First-principles data

Task: estimate the r²SCAN+rVV10 result for Sr₃Zn₂O₄I₂ [I4/mmm].
Answer: V/N 20 Å³/atom

Q: What does DFT-r2SCAN give for HgMn₄Te₄ [I4/mmm]?
A: The V/N is 31 Å³/atom.

Task: estimate the DFT-r2SCAN result for ThTi₂H₆ [Imm2].
Answer: computed electronic band gap 0.0 eV

Task: estimate the DFT-r2SCAN result for Cu₂ScO₄ [P4₂/mmc].
Answer: crystal density 5.17 g/cm³, energy above the convex hull of competing phases 218 meV/atom, cohesive energy (E_coh) 4.91 eV atom⁻¹ and electronic DOS g(EF) 0.18 per eV per atom

Task: estimate the DFT-r2SCAN result for NpCm₂O₅ [R3̄m].
Answer: E_form -3.6 eV atom⁻¹

Task: estimate the r²SCAN+rVV10 result for FrCsTe [P6̄2m].
Answer: crystal density 5.12 g/cm³ and energy above the convex hull of competing phases 6 meV/atom

Task: estimate the DFT-r2SCAN result for Ag3F8 [P-1].
Answer: crystal density 4.75 g/cm³ and cohesive energy (E_coh) 2.63 eV atom⁻¹

Task: estimate the DFT-PBE result for Pd₄Se [P4̄2₁c].
Answer: V/N 16 Å³/atom

Q: What does r²SCAN+rVV10 give for Tl2AgTaS4 [C2/c]?
A: The computed electronic band gap is 2.3 eV.

Q: What does DFT-r2SCAN give for Li7MgMoO6F3 [P312]?
A: The V/N is 9 Å³/atom.

Task: estimate the DFT-r2SCAN result for NaMn₂CuP₂ [P4/nmm].
Answer: E_form -0.5 eV atom⁻¹

Task: estimate the DFT-r2SCAN result for Na4Si5N8 [C2].
Answer: strongest IR peak position 927 1/cm, maximum IR mode intensity 4070 km/mol per formula unit, summed intensity of all IR-active modes per unit volume 92.86 km/mol per Å³, relative contribution of the strongest band to the total infrared intensity 24 % and maximum zone-center phonon frequency without the nonanalytic correction 1084 1/cm

Task: estimate the DFT-PBE result for infinite-layer SrFeO₂.
Answer: net magnetization 0.8 μB/atom

Q: What does DFT-HSE06 give for LaSiPS2 [Cc]?
A: The computed minimum direct band gap is 2.79 eV.

Task: estimate the r²SCAN+U+rVV10 result for KMnF₄ [C2/m].
Answer: V/N 15 Å³/atom
Measurements on KMnF4 (P21/c) find a volume of 14.23 Å³/atom (diffraction).

Q: What does DFT-r2SCAN give for KLa₂Cu₂As₃ [R3̄m]?
A: The crystal density is 5.59 g/cm³, the cohesive energy (E_coh) is 4.21 eV atom⁻¹ and the electronic DOS g(EF) is 0.098 per eV per atom.

Task: estimate the DFT-r2SCAN result for GdYSeS [R3m].
Answer: V/N 23 Å³/atom

Q: What does DFT-r2SCAN give for AlWO4 [C2/m]?
A: The r2SCAN high-frequency relative permittivity is 5.25.

Task: estimate the DFT-r2SCAN result for KBaAl4Si4 [P4/mmm].
Answer: E_form -0.2 eV atom⁻¹

Q: What does rev-vdW-DF2 give for GeNBr [Pca2₁]?
A: The E_form is -0.3 eV atom⁻¹.

Q: What does DFT-r2SCAN give for Sc₅Mg₃Pt₂Cd₂ [F4̄3m]?
A: The E_form is -0.6 eV atom⁻¹.

Task: estimate the DFT-HSE06 result for CrOF [P3m1].
Answer: computed minimum direct band gap 4.41 eV

Q: What does DFT-r2SCAN give for ThUSb₂N₂ [P4/nmm]?
A: The crystal density is 9.13 g/cm³, the energy above the convex hull of competing phases is 23 meV/atom, the cohesive energy (E_coh) is 5.68 eV atom⁻¹ and the electronic DOS g(EF) is 0.12 per eV per atom.

Q: What does DFT-PBE give for FeB-type MnB?
A: The maximum local magnetic moment is 1.81 μ_B, the magnetization is 1.29 T, the abs((N_↑ − N_↓)/(N_↑ + N_↓)) at EF is 32 % and the energetic preference for ferromagnetism over the lowest-lying alternative ordering is 68 meV per magnetic atom.
When it is measured, the saturation moment per atom is 0.915 μB (FeB type).